Simulation summary

Q: What does r2SCAN meta-GGA give for strontium trisulfide (SrS3) (Aea2, orthorhombic)?
A: The volume is 25.2 Å³ per atom.

Q: What does HSE06+D3 give for ordered AgGaTe1.5Se0.5 (C2, monoclinic)?
A: The volume is 27.8 Å³ per atom.

Q: What does r2SCAN meta-GGA give for TiFe14Ga (Cmmm, orthorhombic)?
A: The volume is 12.0 Å³ per atom.

Task: estimate the r2SCAN meta-GGA result for AgGaAl4S8 (P-42m, tetragonal).
Answer: volume 21.7 Å³ per atom

Q: What does r2SCAN meta-GGA give for TiTaAl6 (P4/mmm, tetragonal)?
A: The volume is 15.7 Å³ per atom.

Measurements on ScS (Fm-3m) find a volume of 17.23 Å³/atom (diffraction).
Task: estimate the r2SCAN+rVV10 result for rock-salt scandium monosulphide.
Answer: volume 17.5 Å³ per atom

Q: What does r2SCAN+rVV10 give for In2VTe4 (P-3m1)?
A: The volume is 33.0 Å³ per atom.

Task: estimate the r2SCAN meta-GGA result for TaNiSi (Pnma).
Answer: volume 13.2 Å³ per atom

When ZrNiSn (F-43m) is measured, the volume is 18.91 Å³/atom (diffraction).
Q: What does r2SCAN meta-GGA give for half-Heusler zirconium nickel stannide?
A: The volume is 19.1 Å³ per atom.

Task: estimate the r2SCAN meta-GGA result for TlNbO4 (P2/c, monoclinic).
Answer: volume 12.8 Å³ per atom

Q: What does r2SCAN+rVV10 give for orthorhombic lithium magnesium nitride?
A: The volume is 10.3 Å³ per atom.

Q: What does r2SCAN meta-GGA give for Fe8Pt (I4/mmm)?
A: The volume is 12.2 Å³ per atom.

Task: estimate the r2SCAN meta-GGA result for Ir4ZnAl3 (Pmmm, orthorhombic).
Answer: volume 13.4 Å³ per atom

Task: estimate the DFT (PBEsol) result for CrCoIr2 (Pmmn, orthorhombic).
Answer: volume 12.3 Å³ per atom

Q: What does r2SCAN+rVV10 give for AgZn3GaS5 (C2221, orthorhombic)?
A: The volume is 20.1 Å³ per atom.

Q: What does r2SCAN meta-GGA give for ZnMn2S4 (Fd-3m, cubic)?
A: The volume is 18.5 Å³ per atom.